Simulation summary

| Formula | Symmetry | Case | lab value | Functional | Remark | Result |
|---|---|---|---|---|---|---|
| Ni<sub>2</sub>PtCoSi<sub>4</sub> | Pm | - | - | MACE-MPA-0 (machine-learned potential) | - | average volume per atom 12.8 Å³ per atom |
| α-GeTe | R3m | +1.5% biaxial strain in the (0001) plane, other dimensions held | unstrained GeTe (R3m): optical gap 0.5 eV | HSE06@PBE | - | theoretical energy gap 0.80 eV |
| HfTiC2 | R-3m | -2.25% biaxial strain in the (0001) plane | - | DFT (r2SCAN) | - | theoretical energy gap 0.00 eV |
| ZrSSe | - | 2D form | - | hybrid DFT (HSE06) | - | theoretical energy gap 1.29 eV |
| TiV<sub>2</sub>C<sub>3</sub> | P-3m1 | - | - | WC | doubtful: it includes the strain energy of another functional's geometry | formation energy -0.71 eV atom⁻¹ |
| TaTi2N3 | R32 | - | - | rSCAN | - | average volume per atom 10.1 Å³ per atom |
| NaCu3F7 | C2/c | - | a = 12.124, b = 7.344, c = 6.924 Å (diffraction structure refinement, on the paper's own axes) | DFT (PBE) | doubtful | cell parameter a 12.31 angstrom; unit-cell parameter b 7.500 angstrom; cell length c 7.035 angstrom; volumetric mass density 4.091 g cm⁻³; average nearest-neighbor distance 1.963 angstrom; conventional unit cell angle β 119.9 deg |
| MoWO<sub>6</sub> | P42<sub>1</sub>2 | - | - | DFT (PBE) | doubtful: the gap is so narrow that the bands may be inverted | hole eff. mass (directional harmonic avg.) 1.737 m_0 |
| MnFeNi | Cm | - | - | DFT (PBE) | - | shortest Fe–X distance (X in the first shell) 2.430 angstrom; longest center-to-vertex distance in the Fe coordination polyhedron 2.536 angstrom |
| GeSi<sub>6</sub>C | Pm | +1.6% uniaxial strain along [010] | - | GFN1-xTB (tight binding) | - | average volume per atom 19.4 Å³ per atom |
| MoTaSe<sub>4</sub> | P-6m2 | - | - | rev-vdW-DF2 | - | formation energy -0.73 eV atom⁻¹ |
| SnPbO<sub>2</sub>S | P4/mmm | - | - | LAK | - | formation energy -1.16 eV atom⁻¹ |